Computed values

Na3Ba2CaP2Sb [Amm2] by r2SCAN+D4 => volume 28.2 Å³ per atom
Sc2GaP [Cmcm] by BEEF-vdW => volume 19.6 Å³ per atom
MgSiPBi [I2$_1$2$_1$2$_1$, no. 24] by AM05 => volume 26.3 Å³ per atom
TaNbN [P$\bar{3}$m1, no. 164] by PET-MAD-S 1.6 (machine-learned potential) => volume 13.5 Å³ per atom
TiCu3S4 [I-42m] by DFT-PBEsol => volume 17.9 Å³ per atom
AlB2-type CaSi$_2$, at 5 GPa by BLYP => volume 19.9 Å³ per atom; vs experimental value: CaSi2 (P-3m1) at ambient pressure: volume 22.25 Å³/atom (diffraction)
tetragonal PdO by PET-OMAD-S (machine-learned potential) => volume 12.3 Å³ per atom; vs experimental value: volume 12.23 Å³/atom (diffraction)
Ag2Sc2S3Se [C2] by DFT (r2SCAN) => volume 25.0 Å³ per atom
MoRuAu [Fmm2, no. 42] by MACE-MPA-0 (machine-learned potential) => volume 15.9 Å³ per atom
ordered In$_{0.75}$Ga$_{0.25}$P$_{0.75}$As$_{0.25}$ [Pm, no. 6] by TM => volume 24.6 Å³ per atom
ScSi$_2$ [Cmcm, no. 63] by hybrid DFT (HSE06) => volume 16.6 Å³ per atom; vs experimental value: ScSi2 (P6/mmm): volume 15.02 Å³/atom (diffraction)
Na$_2$ZnSiSe$_4$ [I$\bar{4}$, no. 82] by SCAN+rVV10 => volume 24.9 Å³ per atom
Ti$_6$PtIn [Pm$\bar{3}$, no. 200] by rSCAN => volume 16.8 Å³ per atom
ordered Ta$_5$Mo$_{0.5}$W$_{0.5}$ [C2/m, no. 12] by hybrid DFT (HSE06) => volume 17.6 Å³ per atom
monoclinic InSe by rev-vdW-DF2 => volume 26.9 Å³ per atom
BeZn$_4$S$_3$Te$_2$ [R3m, no. 160], -2% (10$\bar{1}$0) biaxial strain by DFT (r2SCAN) => volume 21.6 Å³ per atom
Sn$_2$CP$_4$ [Aea2, no. 41] by PET-OMat-S (machine-learned potential) => volume 25.7 Å³ per atom
SrMg$_2$PtSn [Fmm2, no. 42] by hybrid DFT (HSE06) => volume 24.9 Å³ per atom
HfTi2AlB [P4/mmm] by hybrid DFT (HSE06) => volume 16.4 Å³ per atom
Ta$_3$Sn [Cmcm, no. 63] by PET-OMat-S (machine-learned potential) => volume 19.1 Å³ per atom; vs experimental value: Ta3Sn (Pm-3n): volume 18.36 Å³/atom (diffraction)
TiTaNbIr [F$\bar{4}$3m, no. 216], -0.5% (001) biaxial strain by DFT-PBEsol => volume 15.7 Å³ per atom
GeSiO4 [P2/c] by PET-OMAD-S (machine-learned potential) => volume 8.4 Å³ per atom
ordered Hf$_{0.25}$Ti$_{0.75}$P [Pm$\bar{3}$m, no. 221] by r2SCAN-L => volume 16.2 Å³ per atom
Zr$_2$CN [P6$_3$/mmc, no. 194] by DFT-PBEsol => volume 12.6 Å³ per atom
BeO [P4$_2$/mnm, no. 136], uniaxially strained by -0.5% along [001] by DFT (r2SCAN) => volume 7.1 Å³ per atom; vs experimental value: unstrained BeO (P42/mnm): volume 6.97 Å³/atom (diffraction)
TaTe$_2$H [R3m, no. 160] by MACE-MPA-0+D3(BJ) (machine-learned potential) => volume 19.5 Å³ per atom
V$_3$C$_2$N [Immm, no. 71], +1% (001) biaxial strain by hybrid DFT (HSE06) => volume 8.7 Å³ per atom
BeSe [P4$_2$/mnm, no. 136], uniaxially strained by -1% along [001] by DFT (r2SCAN) => volume 18.0 Å³ per atom
ordered Cd$_{0.75}$Zn$_{0.25}$Te [Cm, no. 8] by DFT-PBEsol => volume 32.5 Å³ per atom
ordered Mg$_{0.5}$Zn$_{0.5}$Te [P$\bar{4}$m2, no. 115], +1% (100) biaxial strain by AM05 => volume 32.0 Å³ per atom
CsSnH [Ama2] by BLYP => volume 38.2 Å³ per atom
Ti$_3$NbC$_2$ [R$\bar{3}$m, no. 166] by hybrid DFT (HSE06) => volume 13.3 Å³ per atom